Computed values

Q: What does DFT (PBE) give for ZnInAlO4 (space group #160)?
A: The atomic volume is 11.6 A^3/atom.

Q: What does DFT (PBE) give for hexagonal WO3 (space group #191)?
A: The K0 is 178 GPa.
Experimentally, WO3 (P21/c) has a bulk modulus of 27 GPa.

Q: What does DFT (PBEsol) give for In2O3 (space group P-4m2) (remark: doubtful)?
A: The density of electronic states g(E) within roughly 0.2 eV on either side of the Fermi level is 0.132 states/eV per atom.

Q: What does DFT (PBE) give for LiNbO3-type NiTiO3 (+2% equibiaxial strain in (0001), other strain components zero)?
A: The net spin moment is 0.00 μ_B/atom.
As measured, unstrained NiTiO3 (R-3) has a saturation moment per atom of 0.446 μB (in a saturating field, 1.5 K, pulsed-field magnetisation).

Q: What does DFT (PBE) give for Fe6TeSe5 (space group R3) (at 8 GPa) (remark: doubtful)?
A: The density of electronic states g(E) within roughly 0.4 eV on either side of the Fermi level is 0.791 states/eV per atom.

Task: estimate the RPBE result for a 2D sheet of GeSe (biaxial strain ε∥ = -3%) (remark: doubtful: it relaxed to a cell whose proportions differ from the given one's by over 8%).
Answer: calculated minimum vertical band gap 1.470 eV

Task: estimate the DFT (PBE) result for InAlO3 (space group #8) (under uniaxial strain of -2.25% in the [001] direction) (remark: doubtful).
Answer: directional harmonic mean hole mass ⟨1/mh*⟩⁻¹ 3.685 mₑ

Q: What does r2SCAN meta-GGA give for TiVS4 (space group #164)?
A: The net spin moment is 0.16 μ_B/atom.